Calculated properties

Calculations on Mn6Ga2C in Fm-3m, No. 225 with PBEsol yield an average volume per atom of 11 Å³ per atom.

With GW (G0W0@PBE), we obtain for ZnSe a theoretical energy gap of 2.4 eV. In experiments on it, the band gap is 2.8 eV (bulk).

With PBEsol, we obtain for LiZr4TiGe4 in P4/m an average volume per atom of 18 Å³ per atom.

Calculations on Fe5Co6In in Immm, No. 71 (+1.6% biaxial strain in the (001) plane) with PBEsol yield a density of states within about 0.4 eV of the Fermi energy of 0.819 states/eV per atom, a spin polarization P close to the Fermi level of -57.59 %, a maximum site-projected spin moment of 2.828 μ_B, a strain energy of 6.403 meV per atom and a direction-averaged in-plane stress σ_ip (positive for tension) of 5.408 GPa.

With HSE06+D3(BJ), we obtain for NdOI in P4/nmm (on the lattice of NdOAt) a magnetization M of 1.0 Bohr magnetons per atom.

Calculations on ScPO4 in Cmcm, No. 63 with PBEsol (remark: without LO-TO splitting) yield a highest Γ-point phonon frequency of 1135 cm⁻¹.

Calculations on TiNbO4 in I-4m2 (on the lattice of TiVO4) with r2SCAN yield an average nearest-neighbour interatomic distance of 1.912 Å and an average distance from the Nb site to its 6 nearest neighbors of 1.950 Å.

With PET-OMat-S (machine-learned potential), we obtain for MgCdHg4S6 in Cm, No. 8 (-1.6% uniaxial strain along [100]) a strain energy of 0.955 meV per atom and an axial stress under uniaxial loading (tensile positive) of -0.721 GPa.

With SevenNet-l3i5 (machine-learned potential), we obtain for YSc5AlN7 in R3m, No. 160 a softest optical mode frequency at q = 0 (negative if unstable) of 78.60 cm⁻¹.

Calculations on Ga4TeS3 in Pm, No. 6 (+2.25% shear strain between [100] and [010]) with rev-vdW-DF2 yield a theoretical lowest direct bandgap of 0.858 eV.

With r2SCAN, we obtain for HfZrIr2Co2In2 in P-4m2, No. 115 a softest optical mode frequency at q = 0 (negative if unstable) of 85.35 cm⁻¹.

Calculations on Hf2IrSi2 in C2/m, No. 12 (at 4 GPa) with r2SCAN yield a distance from Hf to its farthest first-shell neighbor of 3.416 Å and a volumetric change of -1.950 %.

Calculations on Cs2PdHg2Cl8 in C2/m, No. 12 with PBEsol (remark: without LO-TO splitting) yield a highest Γ-point phonon frequency of 338 cm⁻¹.

Calculations on D022 TaPd3 (at 10 GPa) with r2SCAN yield an average volume per atom of 15 Å³ per atom. Measurements on TaPd3 (I4/mmm) at ambient pressure find a volume of 15.01 Å³/atom (diffraction).

With PBEsol, we obtain for TaRuPd4 in F-43m, No. 216 a softest optical mode frequency at q = 0 (negative if unstable) of -66.22 cm⁻¹.

With r2SCAN, we obtain for PbGe3 in P3m1, No. 156 a theoretical energy gap of 0.0 eV.

Calculations on ZrPd3 in Pm-3m, No. 221 with r2SCAN yield a bulk modulus K of 188 GPa.

Calculations on TiIr7 in Fm-3m, No. 225 with r2SCAN yield a formation energy per atom of -0.4 eV per atom.

Calculations on Al2BP2As in I-4m2, No. 119 with MS2 yield a theoretical lowest direct bandgap of 1.351 eV.

With SevenNet-0 (machine-learned potential), we obtain for Pd5AgSe in P4/mmm a formation energy per atom of -0.1 eV per atom.

Calculations on SrTa2Sb2O11 in Cm, No. 8 with PBEsol (remark: doubtful) yield a directionally averaged hole effective mass (harmonic mean) of 7.967 mₑ.

Calculations on Sc2FeRu3C2P2 in Cm, No. 8 (+0.8% biaxial strain in the (100) plane) with vdW-DF2 yield a density of states within about 0.2 eV of the Fermi energy of 0.413 states/eV per atom.

With PBEsol, we obtain for V8Ta in I4/mmm, No. 139 (+0.75% biaxial strain in the (001) plane) an average volume per atom of 14 Å³ per atom.

Calculations on Mg2RuAl in P6_3/mmc, No. 194 with HSE06 yield a theoretical energy gap of 0.0 eV.

Calculations on Sr2CuSb2O8 in C2/m, No. 12 with r2SCAN yield a formation energy per atom of -1.8 eV per atom.

Calculations on Hg3Be2S5 in R3m, No. 160 with r2SCAN yield a directionally averaged hole effective mass (harmonic mean) of 0.268 mₑ.

With HSE06, we obtain for Ta5WCo6 in Immm, No. 71 a theoretical energy gap of 0.0 eV.

With BEEF-vdW, we obtain for Ni2Pd8Ga in C2/m, No. 12 (remark: doubtful: it includes the strain energy of another functional's geometry) a formation energy per atom of -0.1 eV per atom.

With PBEsol, we obtain for Mg4TiSnO8 in P-1, No. 2 (-0.5% biaxial strain in the (001) plane) an electron effective mass m* of 0.90 mₑ.

With r2SCAN, we obtain for BaMg2Si2O7 in C2/c (+4.5% biaxial strain in the (001) plane, other dimensions held) an average nearest-neighbour interatomic distance of 1.778 Å, a d_min(Mg–first shell) of 1.972 Å and a distance from Mg to its farthest first-shell neighbor of 2.976 Å.

Calculations on Sc3Cu2Li in P4/mmm, No. 123 with r²SCAN+SOC yield a density of states within about 0.2 eV of the Fermi energy of 0.777 states/eV per atom.

With PBEsol, we obtain for ilmenite-type CdSnO3 (+2.4% uniaxial strain along [1-100]) an average volume per atom of 13 Å³ per atom.